Calculated properties

| Crystal | Symmetry | Case | Theory | Remark | Result | expt. |
|---|---|---|---|---|---|---|
| ordered PbS0.5Se0.5 | C2/m | - | B3PW91 | - | calculated minimum direct band gap 1.001 eV | PbS0.5Se0.5 (alloy, Fm-3m): band gap = 0.33 eV (300 K) |
| Al3NP2 | C222 | +2% strain applied along the [100] axis | MACE-MPA-0 (machine-learned potential) | - | V/N 16.7 Å³/atom | - |
| AlMoN2 | P-3m1 | using the VMoN2 cell parameters | r²SCAN | - | electronic DOS in a window of about ±0.2 eV centered on the Fermi energy 0.269 states/eV per atom; average Fermi velocity 6.230 10⁵ m/s | - |
| TaSbO5 | Amm2 | -2.4% uniaxial strain along [010] | PBE | - | average electron effective mass 0.48 m₀ | - |
| CdMnSe2 | P3m1 | - | r²SCAN | not the ground state | largest atomic spin magnetic moment 4.333 μB | - |
| barium monoferrite (BaFe2S4) | - | under biaxial strain of +1.6% in the (001) plane | r²SCAN | - | unit-cell edge length a 7.863 Å; lattice parameter c 5.324 Å; crystallographic density Dx 3.806 g/cm3; average distance from each atom to its closest neighbor 2.381 Å; smallest first-neighbour distance of barium 3.341 Å; longest Ba–X distance (X = first-shell neighbor) 4.151 Å | unstrained BaFe2S4 (β, I4/m): a = 7.678, c = 5.292 Å |
| Ga2AlNP2 | P3m1 | - | PBEsol | - | C44 44.56 GPa | - |
| RbCuTiN2 | P-4m2 | - | SevenNet-l3i5 (machine-learned potential) | - | E_form -0.47 eV/atom | - |
| stishovite (SiO2) | P42/mnm | - | PBEsol | - | unit-cell edge length a 4.194 Å; lattice parameter c 2.683 Å; crystallographic density Dx 4.228 g/cm3; average distance from each atom to its closest neighbor 1.768 Å; smallest first-neighbour distance of silicon 1.768 Å; longest Si–X distance (X = first-shell neighbor) 1.814 Å | a = 4.179, c = 2.665 Å (powder), density = 4.28 g/cm³ (stishovite, calculated from X-ray cell) |
| WTaSTe3 | P3m1 | - | r2SCAN+rVV10 | - | electronic DOS in a window of about ±0.2 eV centered on the Fermi energy 0.649 states/eV per atom | - |
| Sc4In3N7 | C2/m | -1% strain applied along the [010] axis | optB88-vdW | - | reciprocal of the direction-averaged inverse hole effective mass 0.471 m₀ | - |
| WTa2 | P-3m1 | - | PET-OMat-S (machine-learned potential) | without LO-TO splitting | highest phonon wavenumber at q = 0 (without LO–TO splitting) 154 cm-1 | - |
| B1 chromium nitride | - | - | SevenNet-0 (machine-learned potential) | not the ground state; without LO-TO splitting | highest phonon wavenumber at q = 0 (without LO–TO splitting) 244 cm-1 | CrN (Fm-3m): highest zone-centre phonon = 403 cm⁻¹ (film, 300 K, far-infrared ellipsometry) |
| Ba4ZnCdSn2 | R-3m | - | PBE | - | V/N 37.7 Å³/atom | - |
| Nb2PtPdSi2 | Pmn21 | +3% biaxial strain in the (001) plane | r²SCAN | - | electronic DOS in a window of about ±0.4 eV centered on the Fermi energy 0.514 states/eV per atom | - |
| Nb4VC5 | R-3m | - | PBEsol | - | calculated electronic band gap 0.00 eV | - |
| NaMnH3 | Pm-3m | under biaxial strain of +0.75% in the (111) plane | PBE | not the ground state | largest atomic spin magnetic moment 3.696 μB | - |
| ordered YSc0.5Ga0.5N2 | R-3m | - | LDA | - | incompressibility 200 GPa | - |
| Ga2AlAs3 | Imm2 | +1.6% strain applied along the [010] axis | r²SCAN | - | strain-induced change in total energy 2.133 meV per atom; uniaxial normal stress (compression negative) 1.863 GPa | - |
| Li16TaNbP8O | R3 | under biaxial strain of +0.5% in the (0001) plane | PET-OMat-S (machine-learned potential) | - | V/N 16.2 Å³/atom | - |
| Bi5SbSeTe8 | - | two-dimensional structure, uniaxial strain of -0.75% parallel to the shortest primitive vector | PBEsol | - | strain-induced change in total energy 0.317 meV per atom; σ2D (uniaxial, tensile positive) -0.425 N/m | - |
| ordered SnS0.25Se0.5Te0.25 | Pm | - | rev-vdW-DF2 | - | average of the 3 shortest interatomic distances from the Sn site 2.826 Å | - |
| ordered Mg0.5Zn0.5GeO3 | Cm | - | PBEsol | doubtful | reciprocal of the direction-averaged inverse hole effective mass 4.031 m₀ | - |
| Sb2O3 | - | sheet | PBEsol | - | EA 2.80 eV | - |